Computed values

compound, space group, case, method, cell volume per atom [Å³/atom], measured
Li2ZnO2, P3_221, -, r2SCAN meta-GGA, 9.2, -
HfTiO4, P2_1, -, r2SCAN meta-GGA, 10.2, -
Tl4Mo3Se3, P6_3/m, -, r2SCAN meta-GGA, 26.4, -
SiB2O5, Fdd2, no spin, GGA-PBE, 25.0, -
CsTaSe3, Pna2_1, -, r2SCAN+rVV10, 30.2, -
ReAl, P4/nmm, -, r2SCAN meta-GGA, 14.1, -
Ca3EuO4, P4/mmm, -, r2SCAN meta-GGA, 14.4, -
rock-salt NpAs, -, -, r2SCAN meta-GGA, 26.1, volume 24.67 Å³/atom (diffraction)
ZrAl3-type Pd3Tl, I4/mmm, -, r2SCAN meta-GGA, 16.5, -
Rb2NiP2, Immm, -, r2SCAN meta-GGA, 26.9, -
NbTeSe, P6_3mc, -, DFT-LDA, 22.4, -
MgIn2Po4, I-42m, -, r2SCAN+rVV10, 37.7, -
Mg2TiB4O, R-3m, -, GGA-PBE, 9.3, -
BaCuFeF7, Cc, -, r2SCAN meta-GGA, 13.3, volume 13.19 Å³/atom (diffraction)
α-ScO(OH), -, -, r2SCAN+rVV10, 9.8, -
SrP2N4, Imm2, -, r2SCAN meta-GGA, 12.5, -
K2LiCoF6, Fm-3m, -, r2SCAN+U, 12.5, -
LaPt4Si, Cmmm, -, r2SCAN meta-GGA, 18.0, -
LiCr2O4, C2/c, -, r2SCAN+U, 9.9, -
KO, I4/mmm, -, r2SCAN+U, 20.8, KO (Cmce): volume 19.10 Å³/atom (diffraction)
MnBrCl, Pmn2_1, -, r2SCAN+U+rVV10, 24.2, -
LaMn4Th3N8, P4/mmm, -, r2SCAN meta-GGA, 13.2, -
FeIrCl6, P-31m, -, r2SCAN+U+rVV10, 23.6, -
wurtzite-stannite Cu2MgSiSe4, -, -, GGA-PBE, 22.6, "volume 21.98 Å³/atom (293 K, diffraction)"